Simulation summary

Cr$_{3}$Ir$_{7}$ [#12] by DFT (r2SCAN) → net moment 0.54 μB/atom
MnTe (manganese telluride) [#216], ε$_{biax}$ = -1.5% in the (111) plane by MS-PBEl → net moment 2.50 μB/atom
NiTiO3 [R32] by DFT (r2SCAN) (remark: not the ground state) → net moment 0.40 μB/atom; vs experimental value: NiTiO3 (R-3): saturation moment per atom = 0.446 μB (in a saturating field, 1.5 K, pulsed-field magnetisation)
L10 PtCo [P4/mmm] by DFT-PBEsol (remark: not the ground state) → net moment 0.00 μB/atom; vs experimental value: net moment = 1.2 μB/atom